Calculated properties

At the r²SCAN level, bcc zirconium (at 0.5 GPa) shows a V/N of 23 Å^3/atom. In the lab, Zr (Im-3m) at ambient pressure shows a volume of 23.72 Å³/atom (diffraction). According to PBE, W3GeSi5 (Imm2) has a V/N of 14 Å^3/atom. According to r²SCAN, Li₂TaNbO₆ (C2) (-1.5% biaxial strain in the (001) plane) has a calculated smallest direct gap of 4.287 eV. At the PBEsol+D3 level, ordered Cd₀.₅Zn₀.₅Te (P3m1) (-0.75% biaxial strain in the (0001) plane) shows a V/N of 30 Å^3/atom. According to r²SCAN, TiHfCN (Pm) (-0.8% uniaxial strain along [001]) has a density of states within about 0.4 eV of the Fermi energy of 0.287 states/eV per atom, an E_strained − E_unstrained of 1.157 meV atom⁻¹ and an axial stress under uniaxial loading (tensile positive) of -3.923 GPa. According to PBEsol, Hf₂CoNi₃Si₄ (C222) (-2% uniaxial strain along [100]) has a magnetic moment per atom of 0.1 Bohr magnetons per atom. At the PBEsol level, Ba₂AlTaO₆ (barium aluminum tantalate) (P4/mmm) (+2% biaxial strain in the (001) plane, other dimensions held) shows a lowest optical phonon frequency at Γ (imaginary shown as negative) of 63.98 cm⁻¹. According to PBE+U, ScMn4O8 (P63mc) has a V/N of 11 Å^3/atom. At the PBEsol level, MnSeTe (P2₁/c) (-2.4% uniaxial strain along [001]) shows a calculated energy band gap of 0.0 eV. At the PBE+D3(BJ) level, 1T-tantalum(IV) selenide shows a V/N of 21 Å^3/atom. In the lab, TaSe2 (P63/mmc) shows a volume of 21.67 Å³/atom (diffraction). At the PBEsol level, Mg₂AsCl (R3m) (+3% biaxial strain in the (0001) plane) shows an E_strained − E_unstrained of 10.96 meV atom⁻¹ and a half-trace of the in-plane stress tensor (compression negative) of 2.175 GPa. At the LAK level, BaLaFe2O6 (Fm-3m) (spins alternating (111) planes) shows a magnetic moment per atom of 0.0 Bohr magnetons per atom. At the LAK level, SiO₂ (silicon(IV) oxide) (C222₁) (+3% uniaxial strain along [001], other dimensions held) shows an E_strained − E_unstrained of 2.208 meV atom⁻¹ and an axial stress under uniaxial loading (tensile positive) of 2.070 GPa. According to LAK, CsCl-type RuGa has a density of states within about 0.2 eV of the Fermi energy of 0.897 states/eV per atom and an avg. Fermi velocity vF of 4.784 10⁵ m/s. According to MACE-MPA-0 (machine-learned potential), Si₂GeO₆ (C2) (+1.6% biaxial strain in the (010) plane) (remark: without LO-TO splitting) has a maximum zone-center phonon frequency (no LO-TO splitting) of 1090 cm⁻¹. According to PBE, Ag2CeAs2 (P-3m1) (-1.5% biaxial strain in the (10-10) plane) has a lowest optical phonon frequency at Γ (imaginary shown as negative) of 69.90 cm⁻¹. At the PBE+D3(BJ) level, trigonal tellurium shows an elastic stiffness coefficient c44 of 47.43 GPa, a Poisson's ratio (Hill) of 0.232, an isotropic aggregate VP of 3.221 km/s, a polycrystalline transverse sound velocity of 1.904 km/s and a θD from elastic constants of 197.7 K. In experiments on Te (P3121), the C44 is 31.8 GPa (single crystal), the Poisson's ratio is 0.33 (hexagonal), the longitudinal speed of sound is 2610 m/s, or 2.61 km/s, the transverse speed of sound is 1.41 km/s (polycrystal, 98% dense, ultrasonic pulse-echo) and the Debye temperature is 153 K (low-temperature value). According to SevenNet-0 (machine-learned potential), thallium indium sulfide-III has a bulk modulus K of 42 GPa. At the r²SCAN level, Co₂PtPdSi₂ (P-4m2) (+3% uniaxial strain along [001]) shows a density of states within about 0.2 eV of the Fermi energy of 0.499 states/eV per atom. According to PBE, LaSb₂As₃ (P-6m2) (+1.5% biaxial strain in the (10-10) plane) has a V/N of 27 Å^3/atom. At the PBE level, TiZrGe (Cmcm) shows a bulk modulus K of 123 GPa. According to Stillinger-Weber (force field), sphalerite zinc monoselenide (+1% biaxial strain in the (001) plane) has a V/N of 23 Å^3/atom. Experiment gives unstrained ZnSe (F-43m) a volume of 22.55 Å³/atom (diffraction). According to r2SCAN+rVV10, BaCaHf2O6 (I-42m) has an electron band mass of 0.83 m₀. According to MACE-MPA-0 (machine-learned potential), CdIn₄As₄Se (R3m) has a lowest optical phonon frequency at Γ (imaginary shown as negative) of 27.02 cm⁻¹.